SiGeN₂O (#4), (100) surface, 14.5 Å thick film by GGA-PBE → ionisation energy 6.8 eV
CuSn₄AuBi₄ (#5), (100) surface, 9.9 Å thick film by PBE+D3(BJ) → work function φ 3.8 eV
FePdPb₄ (#97) by SevenNet-0 (machine-learned potential) → cell volume per atom 24 Å3/atom
MoW₃S₈ (#160), freestanding sheet, 2L by PBE0@PBE → theoretical energy gap 2.5 eV; vs experimental value: Mo0.25W0.75S2 (R3m): band gap 2.27 eV (nanostructure, 1 layer, 295 K, scanning tunnelling spectroscopy)
CuGaSSe (#9) by SevenNet-0 (machine-learned potential) → cell volume per atom 21 Å3/atom
InGaO₃ (#148), (0001) surface, 14.3 Å thick film by GGA-PBE → mean NN distance 2.008 Å, slab thickness d between the centres of the outermost atoms 12.22 Å, minimum interatomic distance 1.940 Å
TiBr₃Cl (#5) by DFT-LDA (remark: doubtful) → electron effective mass 2.68 m_0
HfTaSe₄ (#12), freestanding sheet, 2L by PBE+D3(BJ) → mean NN distance 2.614 Å, distance between the outermost atomic planes 9.391 Å, mean interlayer spacing ⟨d⟩ 6.104 Å
InGa₂As₃ (#156), (112̄0) surface, 8.2 Å thick film by optB88-vdW (remark: doubtful: it includes the strain energy of another functional's geometry) → specific surface energy 0.6 J/m^2
hafnium monocarbide, (001)-oriented film, about 12 Å thick, with titanium in place of the outermost hafnium by GGA-PBE → electronic DOS in a window of about ±0.2 eV centered on the Fermi energy 0.171 states/eV per atom
NbS₂Cl₂ (#12), point defect S_Cl⁰, 30 atoms per supercell, pure elements as reference by optB88-vdW (remark: doubtful: it includes the strain energy of another functional's geometry) → defect formation energy 1.6 eV
Hf₂Ti₂CN (#6), vanadium-on-hafnium substitution (next to 2 C and 1 N), 25% V-doped by GGA-PBE → electronic DOS in a window of about ±0.4 eV centered on the Fermi energy 0.541 states/eV per atom
AlInGa₄As₆ (#8), (010) surface, 6.1 Å thick film by HSE06@PBE → theoretical energy gap 0.8 eV
Ge3N4 (I-43d), C substituting for N, 1 in 16 by MACE-MPA-0 (machine-learned potential) → energy of substitution 2.1 eV
Zr2Se3S (Cm), sheet, 1 layer by r2SCAN meta-GGA → directionally averaged hole effective mass (harmonic mean) 0.206 m_0
Sc₂BiO₄Cl (#123) by MACE-MPA-0 (machine-learned potential) → bulk modulus K 85 GPa
TaW6 (C2/m) by SevenNet-0 (machine-learned potential) → Hill shear modulus 35.90 GPa, modulus of elasticity (Hill average) 103.4 GPa, ν (Hill average) 0.440, longitudinal wave velocity of the polycrystalline aggregate 4.244 km/s, polycrystalline transverse sound velocity 1.392 km/s, Debye temperature derived from elastic moduli 185.5 K
lautite (CuAsS), (010) surface, 7.7 Å thick film by r2SCAN meta-GGA → work function φ 5.2 eV
Li₂AgF₆ (#136) by GGA-PBE (remark: doubtful) → electronic DOS in a window of about ±0.4 eV centered on the Fermi energy 0.364 states/eV per atom
Sc₃Cu₂AuSi₃ (#38) by PET-OMAD-S (machine-learned potential) → cell volume per atom 16 Å3/atom
Mg2InAl3O8 (R-3m), neutral Al vacancy, 28-atom cell, from the pure elements by MACE-MPA-0 (machine-learned potential) → defect formation energy 11.3 eV
Hf₂TiN₃ (#155) by GGA-PBE → electronic DOS in a window of about ±0.4 eV centered on the Fermi energy 0.676 states/eV per atom
TaMoAs₂I₂ (#8) by MACE-MPA-0 (machine-learned potential) (remark: doubtful: it includes the strain energy of another functional's geometry) → enthalpy of formation 0.0 eV per atom
niobium(IV) carbide, (001)-oriented film, about 11 Å thick, with titanium in place of the outermost niobium by WC → electronic DOS in a window of about ±0.2 eV centered on the Fermi energy 0.419 states/eV per atom